Calculated properties

rMS-RPBEl run on Na2CuSbS4 (I-42m) (remark: doubtful: it includes the strain energy of another functional's geometry) finished: enthalpy of formation = -0.48 eV per atom
DFT (PBEsol) run on wurtzite ZnS (P63mc), wurtzite starting geometry finished: average volume per atom = 19.2 Å³/atom; vs measured: volume = 19.81 Å³/atom (diffraction)
DFT (PBEsol) run on Co-Pd-Ni compound CoPd2Ni6 (C2/m) finished: density of states within about 0.2 eV of the Fermi energy = 1.371 states/eV per atom, spin polarization near the Fermi level = -77.82 %, highest spin moment of any atom = 1.958 μB
PET-OMat-S (machine-learned potential) run on HfWN (P4/nmm) finished: K_0 = 259 GPa
r2SCANh run on Y2SeH4 (R-3m) finished: calculated band gap = 2.08 eV
DFT (LDA) run on CSe2 (P42/mnm) finished: calculated band gap = 2.35 eV
hybrid DFT (HSE06) run on C5H10N2NiO8 (P-1) finished: magnetic moment = 0.08 μB/atom
WC run on AgCu3 (P4/nmm) finished: enthalpy of formation = 0.05 eV per atom
r2SCAN+D3(BJ) run on TaS2 (tantalum sulfide) (R-3m) finished: calculated band gap = 0.00 eV
DFT (PBEsol) run on Co6SiSb (P4/mmm), -0.75% uniaxial strain along [001] finished: calculated band gap = 0.00 eV
DFT (PBEsol) run on Pt-Pd compound Pt3Pd4 (R3) finished: average volume per atom = 14.7 Å³/atom
DFT (PBEsol) run on Pu2O3 (plutonium oxide) (P-3m1) finished: average volume per atom = 14.0 Å³/atom; vs measured: volume = 15.21 Å³/atom (diffraction)